## Zn$_{3}$BeTe$_{4}$ (P$\bar{4}$3m, cubic)
r2SCAN+rVV10 results
lattice thermal conductivity along the a axis at room temperature from the Boltzmann transport equation with r2SCAN: 16.46 W m-1 K-1
κ$_{L}$ along b at room temperature (r2SCAN, phonon BTE): 16.46 W m-1 K-1
lattice thermal conductivity κ$_{L}$ in the c direction at room temperature from the phonon BTE with the r2SCAN functional: 16.46 W m-1 K-1
thermal-conductivity-weighted median phonon mean free path at room temperature from r2SCAN BTE calculations: 300.2 nm
direction-averaged phonon thermal conductivity of the isotopically pure crystal at room temperature from the Boltzmann transport equation with r2SCAN: 17.30 W m-1 K-1
fractional four-phonon contribution to the inverse lifetime of heat-carrying phonons at room temperature from Boltzmann transport theory at the r2SCAN level: 15.0 %

## ZrMn6GaSn5 (P-6m2), (0001) surface
DFT-r2SCAN results
surface energy σ: 0.76 J m⁻²

## SrCu$_{2}$GeS$_{4}$ (I$\bar{4}$2m, tetragonal)
r2SCAN+rVV10 results
volume: 20.0 Å3/atom
experiment: SrCu2GeS4 (P32): volume = 20.81 Å³/atom (diffraction)

## NdRe$_{2}$Ge$_{2}$ (C2/m, monoclinic)
DFT-PBEsol results
e-ph-limited resistivity at room temperature, minimised over current direction: 52.86 μΩ·cm
electrical resistivity anisotropy ratio (max/min): 5.85
phonon-limited electrical resistivity at 77 K from the Ziman formula: 13.00 μΩ·cm
phonon-limited temperature coefficient of resistivity α (300 K): 0.358 % per K
Drude transport lifetime τ$_{tr}$ at room temperature: 11.8 fs
unscreened plasma energy ħω_p calculated with the PBEsol functional: 2.33 eV